| Crystal | Symmetry | Method | Result | measured |
|---|---|---|---|---|
| KCu2F5 | No. 15 | DFT (r2SCAN) | max. atomic moment 0.74 μB; saturation magnetic polarisation Js 0.00 T; FM stabilisation energy against the most favourable competing order -42 meV per magnetic atom | - |
| HfMn3Rh4 | No. 65 | DFT (r2SCAN) | magnetization M 1.70 μ_B/atom | - |
| La2PtH4O2 | No. 64 | hybrid DFT (HSE06) | calculated electronic band gap 2.15 eV | - |
| ordered AgIn0.5Al0.5Se2 | No. 7 | r2SCAN+rVV10 | V/N 25.9 Å^3/atom | - |
| CuAuIn2Te4 | No. 111 | hybrid DFT (HSE06) | calculated direct gap Eg^dir 1.27 eV | - |
| NaAu3 | No. 156 | DFT (r2SCAN) | magnetization M 0.00 μ_B/atom | - |
| EuHfO3 | No. 221 | r2SCAN+rVV10 | magnetization M 1.40 μ_B/atom | - |
| EuNiGe | No. 62 | DFT (r2SCAN) | K0 41 GPa | - |
| Ca2MgMn2As2O2 | No. 119 | DFT (r2SCAN) | magnetization M 0.00 μ_B/atom | - |
| wolframite-type nickel(II) molybdate | No. 13 | r2SCAN+U | calculated electronic band gap 2.41 eV | band gap = 1.7 eV (polycrystal, 295 K, optical reflectance edge) |
| KCuSe | P63/mmc | r2SCAN+rVV10 | volumetric mass density 4.27 g/cm^3; energy relative to competing phases 11 meV/atom; crystal binding energy relative to isolated atoms 3.39 eV atom⁻¹ | - |
| Gd3IrAuIn | No. 156 | DFT (r2SCAN) | max. atomic moment 7.16 μB; saturation magnetic polarisation Js 0.00 T; magnitude of the spin polarization at the Fermi level 0.0 %; FM stabilisation energy against the most favourable competing order -4 meV per magnetic atom | - |
| hcp MoH | - | DFT (r2SCAN) | volumetric mass density 9.24 g/cm^3; energy relative to competing phases 10 meV/atom; crystal binding energy relative to isolated atoms 3.97 eV atom⁻¹; density of states at the Fermi level 0.38 per eV per atom | - |
| beta-trilithium phosphate | - | DD-r2SCANH | difference between the lowest direct and fundamental band gaps (E_dir − Eg) in DD-r2SCANH 0.13 eV | - |
| NiMn2WO6 | No. 146 | r2SCAN+U | calculated direct gap Eg^dir 2.29 eV | - |
| FeAu | P4/mmm | PBEsol with spin-orbit coupling, self-consistent | magnetic anisotropy energy density K in PBEsol with self-consistent spin-orbit coupling 0.62 MJ/m³; self-consistent PBEsol magnetocrystalline anisotropy energy per magnetic atom 0.116 meV | - |
| Tl3AsI6 | No. 225 | hybrid DFT (HSE06) | calculated direct gap Eg^dir 0.70 eV | - |
| LaIr2BeSi | No. 129 | DFT (PBE) | volumetric mass density 11.01 g/cm^3; energy relative to competing phases 16 meV/atom; crystal binding energy relative to isolated atoms 6.26 eV atom⁻¹; density of states at the Fermi level 0.40 per eV per atom | - |
| CsAs2F7 | P-1 | DFT (r2SCAN) | V/N 19.4 Å^3/atom | - |
| Cs2RbAg3Bi2 | No. 166 | r2SCAN+rVV10 | calculated direct gap Eg^dir 1.70 eV | - |
| FeMoO3(AsO4) | R3 | DFT (r2SCAN) | V/N 16.4 Å^3/atom | - |
| stannite Ag2CdGeSe4 | - | r2SCAN+rVV10 | magnetization M 0.00 μ_B/atom | - |
| rock-salt LaP | Fm-3m | DFT (r2SCAN) | volumetric mass density 5.04 g/cm^3; crystal binding energy relative to isolated atoms 5.48 eV atom⁻¹ | density = 5.157 g/cm³ (X-ray), cohesive energy = 1050 kJ/mol (heats of formation) |
| LaMoO3 | No. 62 | PBE, unrelaxed | PBE average altermagnetic splitting 0.011 eV; maximum altermagnetic spin splitting (PBE) 0.10 eV; largest PBE site magnetic moment 1.34 μB | - |